Simulation summary

| formula | system | functional | calculated band gap E_g [eV] | expt. |
|---|---|---|---|---|
| α-Si3N4 | -2.4% equibiaxial strain in (0001) | GGA-PBE | 5.09 | unstrained Si3N4 (P31c): optical gap 5.6 eV (powder, diffuse reflectance edge) |